Computed values

Formula, Space group, Case, Method, Lattice constant a [Å], Lattice constant b [Å], Lattice constant c [Å], Density [g/cm³], Mean distance to the nearest neighbour [Å], Shortest distance from Ti to its first shell of neighbours [Å], experiment
TiS3, P21/m, -1.5% biaxial strain in the (001) plane, PBE+D3(BJ), 4.824, 3.324, 8.719, 3.447, 2.245, 2.445, "TiS3 (P21/m): a = 4.973, b = 3.405, c = 8.815 Å (powder XRD at room temperature, on the paper's own axes); unstrained TiS3 (P21/m): density 3.25 g/cm³ (x-ray)"